When α-quartz SiO2 (P3221) is calculated with r²SCAN+D3(BJ)-ATM, the volume is 12.4 Å³ per atom. In the lab, it shows a volume of 12.57 Å³/atom (diffraction).